tetragonal tellurium (space group P4_1) by HSE06+D3(BJ) => calculated minimum direct band gap 0.814 eV; vs measured: Te (P3221): band gap 0.33 eV
triclinic BaCu2SiS3Se (space group P1), cell parameters taken from BaCu2GeS3Se by HSE06 => calculated minimum direct band gap 2.457 eV
rhombohedral Ti2GaN (space group R3m) by r2SCAN => in-plane ρλ product 12.94 10⁻¹⁶ Ω m², bulk resistivity × MFP, c direction 20.72 10⁻¹⁶ Ω m², relative energy E_rel (reference: P63/mmc structure) 30.13 meV/atom
monoclinic PtSnSeS2 (space group C2/m), biaxial ε∥ = -1.5%, (010) plane by r2SCAN+rVV10 => lowest optical-branch frequency at the BZ center (negative for an imaginary mode) 30.72 cm^-1
rhombohedral CaIn2TiO6 (space group R3) by TASK => conduction-band effective mass 2.77 m_0
tetragonal MgAl2GeN4 (space group I-4) by PBEsol (remark: without LO-TO splitting) => top zone-centre optical mode 714 cm^-1
hexagonal BaCdGa (space group P6_3/mmc) by LDA (remark: doubtful: it includes the strain energy of another functional's geometry) => formation energy from the elements -0.3 eV/atom
CuAu-ordered Ga2AsP (space group P-4m2) by r2SCAN => atomic volume 21 Å^3/atom
monoclinic Be2F3I (space group Cm) by vdW-DF3-opt1 => calculated minimum direct band gap 4.719 eV
Ba2YTaO6 (space group C2/m), on the lattice of Ba2LaTaO6 by HSE06 => average nearest-neighbour interatomic distance 2.237 angstrom, mean bond length between the Y site and its 6 nearest neighbours 2.300 angstrom
orthorhombic Ti2NbSb (space group Ama2) by optB88-vdW (remark: doubtful: it includes the strain energy of another functional's geometry) => formation energy from the elements -0.3 eV/atom
monoclinic AgAlSTe (space group Cc) by HSE06 => atomic volume 26 Å^3/atom